Calculated properties

compound & space group & case & method & remark & result & experimental value \\
\hline
CdHgBe5S7 & R3m & - & DFT-PBEsol & - & hole effective mass (harmonic mean over directions) 0.722 mₑ; polycrystalline shear modulus in the Voigt-Reuss-Hill approximation 41.39 GPa; polycrystalline Young's modulus (Hill) 106.0 GPa; stiffness matrix element C11 130.3 GPa; stiffness matrix element C12 45.67 GPa & - \\
Zr$_2$WSi$_6$ & C222 & - & DFT-r2SCAN & - & V/N 15.4 A^3/atom & - \\
Rb$_2$CaCd$_2$Te$_4$ & C2/m & - & MACE-MPA-0 (machine-learned potential) & - & bulk modulus B 16 GPa & - \\
Ir$_5$Al$_4$Ge & P4/mmm & +2% uniaxial strain along [110] & HISS & - & electronic DOS in a window of about ±0.2 eV centered on the Fermi energy 0.188 states/eV per atom; strain energy 5.180 meV atom⁻¹; uniaxial stress (+ tensile, − compressive) 6.075 GPa & - \\
In$_2$S & Cmcm & -1.5% biaxial strain in the (001) plane & DFT-PBEsol & doubtful & strain energy 4.732 meV atom⁻¹ & - \\
Co$_2$AlGe$_2$ & P-3m1 & -1% biaxial strain in the (0001) plane & vdW-DF2 & - & V/N 14.8 A^3/atom & - \\
InAsO$_4$ & I4$_1$/a & - & WC & - & effective mass of electrons 0.17 mₑ & - \\
K$_2$H$_2$S & C2/c & - & DFT-PBEsol & - & E$_f$ -0.66 eV/atom & - \\
HfAg$_2$ & P4/nmm & at 7.5 GPa & DFT-r2SCAN & - & electronic DOS in a window of about ±0.2 eV centered on the Fermi energy 0.328 states/eV per atom & - \\
tetragonal AlTiSc$_2$O & P4/mmm, #123 & - & DFT-PBEsol & - & stiffness matrix element C33 246.8 GPa; stiffness matrix element C44 74.59 GPa; Voigt-Reuss-Hill Poisson ratio ν$_{VRH}$ 0.257; polycrystalline longitudinal elastic wave velocity v$_l$ 7.505 km/s; speed of sound (shear waves, polycrystal) 4.293 km/s; Debye temperature from elastic constants 571.2 K & - \\
BaCaSiS$_4$ & P2$_1$/m & - & DFT-HSE06 & - & calculated band-gap energy 3.67 eV & - \\
ordered Si$_{0.5}$Ge$_{0.5}$ & R-3m & - & Tersoff (force field) & without LO-TO splitting & highest Γ-point phonon frequency 507 cm^-1 & Si0.5Ge0.5 (diamond-type random alloy, Fd-3m): highest zone-centre phonon = 490 cm⁻¹ (film, 300 K, Raman scattering) \\
Ag$_2$SiSe$_3$ & C2/c & - & DFT-r2SCAN & - & hole effective mass (harmonic mean over directions) 0.184 mₑ & - \\
FeIrSi$_2$ & P4/mmm & - & MACE-MPA-0 (machine-learned potential) & doubtful: it relaxed to a cell whose proportions differ from the given one's by over 8% & stiffness matrix element C44 56.56 GPa; Voigt-Reuss-Hill Poisson ratio ν$_{VRH}$ 0.413; polycrystalline longitudinal elastic wave velocity v$_l$ 5.955 km/s; speed of sound (shear waves, polycrystal) 2.294 km/s; Debye temperature from elastic constants 338.4 K & - \\
ZrPtAl & P-62m & - & DFT-r2SCAN & doubtful: it relaxed to a cell whose proportions differ from the given one's by over 8% & lowest optical-branch frequency at the BZ center (negative for an imaginary mode) 89.48 cm^-1 & - \\
TiNbSi & P4/nmm & - & DFT-PBEsol & - & V/N 16.1 A^3/atom & - \\
MgPb$_2$Se$_3$ & P-3m1 & +2.4% biaxial strain in the (0001) plane & DFT (LDA) & - & strain energy 7.999 meV atom⁻¹; average in-plane stress (σ$_{xx}$ + σ$_{yy}$)/2 (tensile > 0) 2.082 GPa & - \\
Hf$_2$ZrRh & P4/mmm & -0.8% uniaxial strain along [110] & DFT-PBEsol & - & electronic DOS in a window of about ±0.2 eV centered on the Fermi energy 0.896 states/eV per atom; Fermi-surface average of v$_F$ 3.588 10⁵ m/s; strain energy 0.546 meV atom⁻¹; uniaxial stress (+ tensile, − compressive) -1.100 GPa & - \\
ordered Sr$_{0.5}$Ca$_{0.5}$I$_2$ & P2/m & +2% biaxial strain in the (100) plane & r2SCAN+D3(BJ) & - & V/N 44.1 A^3/atom & - \\
Cd$_2$Si$_2$PSb$_3$ & C2 & - & DFT-PBEsol & - & hole effective mass (harmonic mean over directions) 0.089 mₑ; polycrystalline shear modulus in the Voigt-Reuss-Hill approximation 26.63 GPa; polycrystalline Young's modulus (Hill) 69.15 GPa; Voigt-Reuss-Hill Poisson ratio ν$_{VRH}$ 0.298; polycrystalline longitudinal elastic wave velocity v$_l$ 4.236 km/s & - \\
SnGe$_3$S$_2$Se$_2$ & R3m & - & DFT-r2SCAN & doubtful: it relaxed to a cell whose proportions differ from the given one's by over 8% & V/N 23.7 A^3/atom & - \\
BeMg3S4 & Cm & - & DFT-PBEsol & - & speed of sound (shear waves, polycrystal) 3.278 km/s; Debye temperature from elastic constants 402.1 K & - \\
HfNb$_3$N$_4$ & Pmmm & - & DFT-PBEsol & - & V/N 10.7 A^3/atom & - \\
γ-TeO$_2$ & - & +1.5% shear strain between [010] and [001] & DFT-r2SCAN & - & total (electronic + ionic) dielectric constant 15.2 & unstrained TeO2 (P41212): static permittivity = 23.4 (single crystal, 298 K) \\
3R-NbS$_2$ & - & +1% biaxial strain in the (0001) plane & r2SCAN+D3(BJ) & - & V/N 19.8 A^3/atom & - \\
ordered Mg$_{0.25}$Zn$_{0.75}$Se & P-43m & - & PBEsol+D3 & - & calculated E$_g$^dir 1.599 eV & - \\
CuZn$_2$Al & I-4m2 & - & DFT-PBEsol & without LO-TO splitting & highest Γ-point phonon frequency 264 cm^-1 & - \\
HfNiAg & I4mm & - & DFT-r2SCAN & - & electronic DOS in a window of about ±0.2 eV centered on the Fermi energy 0.337 states/eV per atom; Fermi-surface average of v$_F$ 5.331 10⁵ m/s; ħω_p (directional average) 4.211 eV; ω$_p$ (basal plane) 4.593 eV; bare c-axis plasma frequency ω$_p$,c 3.319 eV; orientation-averaged ρλ product 16.10 10⁻¹⁶ Ω m² & - \\
NaLiCa$_2$AsP & Pmm2 & 1 + 1 superlattice & DFT-r2SCAN & - & calculated band-gap energy 2.04 eV & - \\
W$_2$VMoC$_4$ & R3m & - & BEEF-vdW & - & electronic DOS in a window of about ±0.2 eV centered on the Fermi energy 0.584 states/eV per atom & - \\
Co$_3$Cu & P4/mmm & - & EAM (force field) & - & V/N 11.3 A^3/atom & - \\
Pt$_2$Cu$_5$Ni & I4/mmm & +1% biaxial strain in the (100) plane & DFT-PBEsol & - & strain energy 2.423 meV atom⁻¹; average in-plane stress (σ$_{xx}$ + σ$_{yy}$)/2 (tensile > 0) 3.187 GPa & - \\